Calculated properties

## BaIr (space group P6_3/mmc, no. 194)
r²SCAN+SOC results
density of states within about 0.4 eV of the Fermi level: 1.134 states/eV per atom

## Co3Cu (space group P-6m2, no. 187), Pd replacing Cu, x_Pd = 12.5%
r2SCAN meta-GGA results
density of states within about 0.4 eV of the Fermi level: 0.723 states/eV per atom
spin polarisation near the Fermi level: -63.91 %
net spin moment of the cell: 42.71 μB
largest spin moment on one atom: 1.926 μB

## Hf3S5Te (space group P31m, no. 157)
rVV10 results
hole mass (harmonic mean over directions): 0.608 m_e
shear modulus (Hill average): 21.67 GPa
Young's modulus (Hill average): 53.37 GPa
elastic constant C11: 119.2 GPa
elastic constant C12: 23.28 GPa

## Ga2RhRu (space group P4/mmm, no. 123), neutral Rh vacancy, simulation box of 32 atoms
BEEF-vdW results
density of states within about 0.4 eV of the Fermi level: 0.448 states/eV per atom

## Ge4SSeTe2 (space group Cm, no. 8)
GW (G₀W₀@HSE06) results
remark: doubtful
median energy of the optical transitions: 1.602 eV

## Ge4IrPt, (110)-oriented slab, approximately 8 Å thick, with Pd on the outermost Ir sites
optB88-vdW results
work function: 4.85 eV

## Ag2LaSr3Zn2 (space group Cm, no. 8)
PET-MAD-S 1.6 (machine-learned potential) results
volume: 30.0 Å³ per atom

## Cu2Ga4NiSr (space group R-3m, no. 166), (10-10) surface, 5.9 Å thick layer
HSE03 results
density of states within about 0.2 eV of the Fermi level: 0.328 states/eV per atom

## Rh3Sn4 (space group R-3m, no. 166), Cu replacing Rh (next to 2 Rh and 6 Sn), substituted fraction x = 1/12
HSE12s results
density of states within about 0.4 eV of the Fermi level: 0.315 states/eV per atom

## CoGaSn (space group F-43m), Si substituting for Ga, 1 in 8
r2SCAN meta-GGA results
lattice constant a: 5.863 Å
mean distance from the doped site to its 4 nearest neighbours: 2.449 Å
change in volume per atom: -0.727 %

## Al7AsP6 (space group Imm2, no. 44), neutral P vacancy (site 1 of 3), simulation box of 28 atoms
PBEsol+D3(BJ) results
remark: doubtful
calculated widest gap near the Fermi level: 0.307 eV

## NbO (space group Pm-3m, no. 221), Ag replacing Nb, substituted fraction x = 1/12
PET-OMat-S (machine-learned potential) results
substitution energy: 2.85 eV

## HfTiBr6 (space group P-31m), neutral Br vacancy, 24-atom cell
HSE06+D3(BJ) results
density of states within about 0.4 eV of the Fermi level: 0.024 states/eV per atom
spin polarisation near the Fermi level: -49.59 %
net spin moment of the cell: 3 μB
largest spin moment on one atom: 1.387 μB

## PRuSe (space group P2_1/c, no. 14)
HSE06 hybrid DFT results
calculated band gap: 0.81 eV

## GaIn5S2Se4 (space group P3m1, no. 156)
r²SCAN+D3(BJ) results
lattice constant a: 3.925 Å
lattice constant c: 24.84 Å

## PtSi2 (space group Pnnm, no. 58), (001) surface, 12.5 Å thick layer
PET-MAD-S 1.6 (machine-learned potential) results
surface energy: 1.37 J/m²

## Al3CuNiPdZr3 (space group P-6, no. 174)
HSE06 hybrid DFT results
density of states within about 0.4 eV of the Fermi level: 0.461 states/eV per atom

## Al2C3HfTi4 (space group R3m, no. 160), Zr replacing Hf, substituted fraction x = 1/4
MACE-MPA-0 (machine-learned potential) results
substitution energy: 0.04 eV

## AgHfS4Y (space group Imma, no. 74), neutral S on the Hf site, simulation box of 28 atoms
TPSS results
calculated widest gap near the Fermi level: 0.435 eV
calculated gap between filled and empty levels: 0.435 eV

## Pb3SeSn2Te4 (space group Imm2, no. 44)
r²SCAN+rVV10 results
calculated smallest direct gap: 0.423 eV

## GaLaNi2 (space group P6_3/mmc, no. 194)
HSEsol results
calculated band gap: 0.00 eV

## Ge6Se8Sn (space group R-3, no. 148)
rVV10 results
calculated band gap: 0.17 eV

## CrPt6V (space group P4/mmm, no. 123)
SevenNet-l3i5 (machine-learned potential) results
energy of mixing from VPt3 and CrPt3 in the Pm-3m structure: -6.678 meV/atom

## Bi4O12Si3 (space group I-43d, no. 220), vanadium replacing Si, substituted fraction x = 1/6
DD-RSH-CAM results
remark: doubtful
calculated widest gap near the Fermi level: 5.597 eV
observed: undoped Bi4O12Si3 (I-43d): optical gap = 4.35 eV (single crystal, transmission cut-off wavelength)